Computed values

We ran AM05 on Hf₂WC₃ (I4/mmm, #139) and found that its calculated energy band gap is 0.0 eV.
When 2H-WTe₂ is calculated with GW (G0W0 from PBE), the calculated energy band gap is 1.1 eV. Experiment gives WTe2 (1T' monolayer, Pmn21) a band gap of 0.06 eV (monolayer, film, ARPES).